{"compound": "In6AlP4As3", "space_group": "R3m", "method": "DFT (PBEsol)", "formation enthalpy [eV per atom]": -0.23}
{"compound": "indium niobate (InNbO4)", "space_group": "I-4m2", "method": "MACE-MPA-0 (machine-learned potential)", "formation enthalpy [eV per atom]": -2.27}
{"compound": "AuZnH2", "space_group": "P4/mmm", "method": "PET-OMAD-S (machine-learned potential)", "remark": "doubtful: it relaxed to a cell whose proportions differ from the given one's by over 8%", "formation enthalpy [eV per atom]": 0.54}
{"compound": "NbAl2", "space_group": "Fddd", "method": "AM05", "remark": "doubtful: it includes the strain energy of another functional's geometry", "formation enthalpy [eV per atom]": -0.15}
{"compound": "Ga4AlAs5", "space_group": "I-4", "method": "PBE+D3", "formation enthalpy [eV per atom]": -0.40}
{"compound": "InAlSe3", "space_group": "Cm", "method": "DFT (r2SCAN)", "formation enthalpy [eV per atom]": -0.78}
{"compound": "Au7Cu3", "space_group": "C2", "method": "PBE+D3(BJ)", "remark": "doubtful: it includes the strain energy of another functional's geometry", "formation enthalpy [eV per atom]": 0.05}
{"compound": "Eu2Cu9Mn3P7", "space_group": "Pm", "method": "PBE+U", "formation enthalpy [eV per atom]": -0.40}
{"compound": "Ca3ZrSn2O9", "space_group": "Cmmm", "method": "DFT (PBEsol)", "formation enthalpy [eV per atom]": -2.56}
{"compound": "antiperovskite Ti3InC", "space_group": "Pm-3m", "method": "DFT (PBE)", "formation enthalpy [eV per atom]": -0.59}
{"compound": "antiperovskite Ni2Fe2N", "space_group": "P4/mmm", "method": "DFT (PBE)", "remark": "doubtful: it includes the strain energy of another functional's geometry", "formation enthalpy [eV per atom]": -0.02}
{"compound": "Ga3Al3As2Sb4", "space_group": "Cm", "method": "PET-OMAD-S (machine-learned potential)", "formation enthalpy [eV per atom]": -0.17}
{"compound": "KLaZr2O6", "space_group": "P4/mmm", "method": "DFT-LDA", "remark": "doubtful: it includes the strain energy of another functional's geometry", "formation enthalpy [eV per atom]": -3.57}
{"compound": "InAl5Sb6", "space_group": "P3m1", "method": "DFT (PBEsol)", "formation enthalpy [eV per atom]": -0.09}
{"compound": "ZrMoN2", "space_group": "R-3m", "method": "MACE-MPA-0 (machine-learned potential)", "formation enthalpy [eV per atom]": -0.90}
{"compound": "InB3N4", "space_group": "P-6m2", "method": "rev-vdW-DF2", "formation enthalpy [eV per atom]": 0.75}
{"compound": "rutile titania", "space_group": "P4_2/mnm", "method": "DFT (PBEsol)", "formation enthalpy [eV per atom]": -3.09, "measured": "formation enthalpy -943.9 kJ/mol, or -3.261 eV/atom (298 K, CODATA review of thermochemical data)"}
{"compound": "zinc germanium nitride (ZnGeN2)", "space_group": "R-3m", "method": "optB88-vdW", "formation enthalpy [eV per atom]": -0.03}
{"compound": "SiSCl2", "space_group": "C2/m", "method": "PET-OMAD-S (machine-learned potential)", "remark": "doubtful: it includes the strain energy of another functional's geometry", "formation enthalpy [eV per atom]": -0.23}
{"compound": "W3Mo2CrN6", "space_group": "C2/m", "method": "MACE-MPA-0 (machine-learned potential)", "formation enthalpy [eV per atom]": -0.31}
{"compound": "RuNiSi4", "space_group": "R-3m", "method": "SCAN", "remark": "doubtful: it includes the strain energy of another functional's geometry", "formation enthalpy [eV per atom]": -0.35}
{"compound": "TaV2N3", "space_group": "I4/mmm", "method": "PET-OMat-S (machine-learned potential)", "formation enthalpy [eV per atom]": -1.03}
{"compound": "RhAl7", "space_group": "Pmmm", "method": "MACE-MPA-0 (machine-learned potential)", "formation enthalpy [eV per atom]": -0.25}
{"compound": "HgSn2", "space_group": "Fm-3m", "method": "MACE-MPA-0 (machine-learned potential)", "formation enthalpy [eV per atom]": 0.14}
{"compound": "Ir2PtCuAl8", "space_group": "C222", "method": "SevenNet-0 (machine-learned potential)", "formation enthalpy [eV per atom]": -0.67}
{"compound": "Hf3AlC2 MAX phase", "method": "optB88-vdW", "remark": "doubtful: it includes the strain energy of another functional's geometry", "formation enthalpy [eV per atom]": -0.92}
{"compound": "In8N5Sb3", "space_group": "Pm", "method": "PET-MAD-S 1.6 (machine-learned potential)", "formation enthalpy [eV per atom]": 0.14}
{"compound": "AlLuTa2O8", "space_group": "P2", "method": "DFT (r2SCAN)", "remark": "doubtful: it includes the strain energy of another functional's geometry", "formation enthalpy [eV per atom]": -3.38}
{"compound": "ScBiFe2O6", "space_group": "R3", "method": "DFT (PBE)", "remark": "not the ground state", "formation enthalpy [eV per atom]": -1.71}
{"compound": "Mg7FeRh3Cu3", "space_group": "P6_3/mmc", "method": "DFT (PBE)", "formation enthalpy [eV per atom]": -0.04}
{"compound": "CdZn2SeTe2", "space_group": "Cm", "method": "DFT (PBEsol)", "formation enthalpy [eV per atom]": -0.46}
{"compound": "YCoC2", "space_group": "Amm2", "method": "PET-OMat-S (machine-learned potential)", "formation enthalpy [eV per atom]": -0.41}